r2SCAN predicts that VGeSi (P4/nmm) has a largest atomic moment of 0.69 μB, a magnetisation of 0.00 T, a size of the spin polarisation at Fermi level of 0.00 % and a lead of parallel spins over the best other order of -8 meV per magnetic atom. r2SCAN predicts that TiCo7Ga16 (I4/mmm) has a largest atomic moment of 1.14 μB, a magnetisation of 0.11 T and a size of the spin polarisation at Fermi level of 21 %. r2SCAN+rVV10 gives YTiSb (yttrium titanium antimonide) (P4/nmm) a largest atomic moment of 0.89 μB, a magnetisation of 0.00 T, a size of the spin polarisation at Fermi level of 0.00 % and a lead of parallel spins over the best other order of -8 meV per magnetic atom. r2SCAN predicts that B20-type MnGe has a largest atomic moment of 3.19 μB, a magnetisation of 0.00 T, a size of the spin polarisation at Fermi level of 0.00 % and a lead of parallel spins over the best other order of -18.9 meV per magnetic atom. In experiments on it, the ordered moment is 1.83 μB (B20 cubic, for Mn, 10 K, neutron powder diffraction) and the saturation moment per atom is 0.95 μB (B20, in a saturating field, 5 K, approximate; field-induced technical saturation above about 13 T, helimagnet, magnetization curves). r2SCAN gives Ce2HfO5 (C2/c) (remark: the magnetic order is undecided) a largest atomic moment of 0.89 μB, a magnetisation of 0.20 T and a lead of parallel spins over the best other order of 0.0 meV per magnetic atom. r2SCAN predicts that Ti<sub>4</sub>MoCo<sub>3</sub> intermetallic (P4/mmm) (remark: the magnetic order is undecided) has a largest atomic moment of 1.46 μB, a magnetisation of 0.22 T, a size of the spin polarisation at Fermi level of 28 % and a lead of parallel spins over the best other order of 3 meV per magnetic atom. r2SCAN+rVV10 predicts that Cs<sub>4</sub>Nb<sub>20</sub>S<sub>41</sub> (cesium niobium sulfide) (R3m) (remark: the magnetic order is undecided) has a largest atomic moment of 0.37 μB, a magnetisation of 0.00 T, a size of the spin polarisation at Fermi level of 0.00 % and a lead of parallel spins over the best other order of -12 meV per magnetic atom. r2SCAN+U gives MnTeO5 (P21/c) a largest atomic moment of 2.48 μB, a magnetisation of 0.00 T and a lead of parallel spins over the best other order of -2 meV per magnetic atom. r2SCAN gives BaSc31S32 (Pm) (remark: the magnetic order is undecided) a largest atomic moment of 0.58 μB, a magnetisation of 0.02 T and a size of the spin polarisation at Fermi level of 2 %. r2SCAN gives CsRu4Al2As2 (P4/mmm) (remark: the magnetic order is undecided) a largest atomic moment of 0.21 μB, a magnetisation of 0.06 T, a size of the spin polarisation at Fermi level of 11 % and a lead of parallel spins over the best other order of 0.4 meV per magnetic atom. r2SCAN predicts that Cu3AsS4 (R3m) (remark: the magnetic order is undecided) has a largest atomic moment of 0.12 μB, a magnetisation of 0.06 T, a size of the spin polarisation at Fermi level of 3 % and a lead of parallel spins over the best other order of 0.0 meV per magnetic atom. r2SCAN predicts that GdLi<sub>2</sub>SiN<sub>3</sub> (C2/m) has a largest atomic moment of 6.86 μB, a magnetisation of 0.00 T and a lead of parallel spins over the best other order of -1 meV per magnetic atom. r2SCAN+rVV10 gives NaTi5O4 (R3m) (remark: the magnetic order is undecided) a largest atomic moment of 0.41 μB, a magnetisation of 0.06 T, a size of the spin polarisation at Fermi level of 5 % and a lead of parallel spins over the best other order of 0.0 meV per magnetic atom. r2SCAN+U gives Ba5Fe5In2(SO4)12 (P-1) (remark: the magnetic order is undecided) a largest atomic moment of 3.50 μB, a magnetisation of 0.05 T and a lead of parallel spins over the best other order of 0.0 meV per magnetic atom. r2SCAN+D3 predicts that Ba<sub>3</sub>Ir intermetallic (P6<sub>3</sub>/mcm) (remark: the magnetic order is undecided) has a largest atomic moment of 0.03 μB, a magnetisation of 0.02 T and a size of the spin polarisation at Fermi level of 2 %. r2SCAN predicts that EuBe<sub>3</sub>O<sub>4</sub> (europium beryllium oxide) (P-62c) (remark: the magnetic order is undecided) has a largest atomic moment of 6.77 μB, a magnetisation of 1.01 T and a lead of parallel spins over the best other order of 1 meV per magnetic atom.